Computed values

DFT (PBE) gives intermetallic Th7Co3 (space group P63mc, no. 186) an atomic volume of 25 Å³/atom. Measurements on it find a volume of 25.82 Å³/atom (diffraction).

r2SCAN meta-GGA predicts that KV3Te3 (potassium vanadium telluride) (space group P-1, no. 2) has a volumetric mass density of 5.06 g/cm³, an E_compound − E_competing phases of 7 meV/atom and an atomization energy per atom of 3.81 eV per atom.

r2SCAN meta-GGA gives CdUO4 (cadmium uranium oxide) (space group Cmmm, no. 65) a net magnetic moment μ of 0.0 μB per atom.

r2SCAN meta-GGA gives TiVB (space group P-62m) a compression modulus of 206 GPa.

r2SCAN0 gives LiMgF3 (space group R3c) an E_form of -3.6 eV per atom.

r2SCAN meta-GGA predicts that CrNaO5S (space group C2/c, no. 15) has an atomic volume of 11 Å³/atom.

r2SCAN+rVV10 predicts that RbY2CuS4 (rubidium yttrium copper sulfide) (space group Cmcm, no. 63) has an atomic volume of 23 Å³/atom.

HSE06 hybrid DFT gives CsSnBr3 (cesium tin bromide) (space group P21/c, no. 14) a computed band gap Eg of 2.8 eV.

DFT (PBE) gives HLiSbY (space group P-6m2, no. 187) a computed band gap Eg of 0.8 eV.

r2SCAN meta-GGA gives Pd2PbSb (space group P-6m2) a volumetric mass density of 10.59 g/cm³, an E_compound − E_competing phases of 8 meV/atom, an atomization energy per atom of 3.76 eV per atom and a D(EF) of 0.40 per eV per atom.

r2SCANh predicts that NaLiS (sodium lithium sulfide) (space group F-43m, no. 216) has a computed band gap Eg of 4.3 eV.

DFT (PBE) gives intermetallic SrCa3Cu (space group Cmcm, no. 63) a net magnetic moment μ of 0.0 μB per atom.

PBEsol+DMFT at 600 K with no U on the anions, paramagnetic predicts that NiF3 (nickel fluoride) (space group R-3, no. 148) (double counting: following, kelvin: 600) has a gap in the paramagnetic DMFT spectral function of 1.2 eV, a maximum persistent local moment μ_loc (one Cartesian component, paramagnetic DMFT) of 1.8 Bohr magnetons and a largest instantaneous local magnetic moment along one axis from DMFT of 1.85 Bohr magnetons.

r2SCAN meta-GGA gives Na2O2 (sodium oxide) (space group P63/mmc, no. 194) a volumetric mass density of 2.65 g/cm³, an E_compound − E_competing phases of 15 meV/atom and an atomization energy per atom of 3.14 eV per atom. Experimentally, Na2O2 (P-62m) has a density of 2.55 g/cm³ (293 K).

r2SCAN+U predicts that Al3CrO6 (aluminum chromium oxide) (space group R3, no. 146) has an atomic volume of 9 Å³/atom.

r2SCAN+D4 predicts that OS7 (space group Cc, no. 9) has a computed band gap Eg of 2.4 eV.

r2SCAN+rVV10 predicts that TlAlTe2 (thallium aluminum telluride) (space group I-4m2, no. 119) has an E_form of -0.5 eV per atom.

r2SCAN meta-GGA gives AsO3Tl (space group R-3, no. 148) (ISPIN = 1) a volumetric mass density of 6.46 g/cm³ and an atomization energy per atom of 3.95 eV per atom.

DFT (PBE) gives HoPd2Ge2 (holmium palladium germanide) (space group I4/mmm, no. 139) an E_form of -0.8 eV per atom.

r2SCAN meta-GGA gives intermetallic Ti4Co3Ni9 (space group P63/mmc, no. 194) an E_form of -0.4 eV per atom.

r2SCAN+U predicts that LiFeF4 (lithium iron fluoride) (space group P-421m, no. 113) has an atomic volume of 11 Å³/atom.

DFT (PBE) gives intermetallic KPt4Ga8 (space group I4/m, no. 87) a volumetric mass density of 8.32 g/cm³, an atomization energy per atom of 3.82 eV per atom and a D(EF) of 0.34 per eV per atom.

r2SCAN+rVV10 predicts that BrCGd2 (space group P63/mmc, no. 194) has a current spin polarization along the optimal direction of 0.0 %, a maximum altermagnetic spin splitting of 0.00 eV, an average AM spin splitting of 0.000 eV and an energy of the lowest non-altermagnetic order relative to the lowest altermagnetic order of -11.1 meV per magnetic atom.

r2SCAN meta-GGA gives RuI2F2 (space group Cmmm) an atomic volume of 25 Å³/atom.

DFT (PBE) predicts that intermetallic Ta2W8Al5 (space group Cmmm, no. 65) (ISPIN = 1) has an E_form of -0.1 eV per atom.

HSE06 hybrid DFT predicts that CsF2OTl (space group Cmc21, no. 36) has a net magnetic moment μ of 0.0 μB per atom.

r2SCAN+rVV10 gives LaAgHgAs2 (space group P3m1) a computed direct gap Eg^dir of 0.15 eV.

DFT (PBEsol) predicts that Ni7CuAs (nickel copper arsenide) (space group P42/mnm, no. 136) has an atomic volume of 11 Å³/atom.

HSE06 hybrid DFT gives rhombohedral perovskite GaLaO3 a computed band gap Eg of 5.6 eV. Experimentally, GaLaO3 (Pnma) has a band gap of 4.4 eV.

r2SCAN meta-GGA gives K2Nb2WO9 (space group P21/m) an atomic volume of 13 Å³/atom.

r2SCAN meta-GGA gives KCu2F5 (space group Cmmm) an atomic volume of 13 Å³/atom.

a test of r2SCAN+U's magnetic order (no splitting calculated) gives FeO4Sb (space group P21212, no. 18) an average altermagnetic spin splitting (HSE06) of 0.000 eV.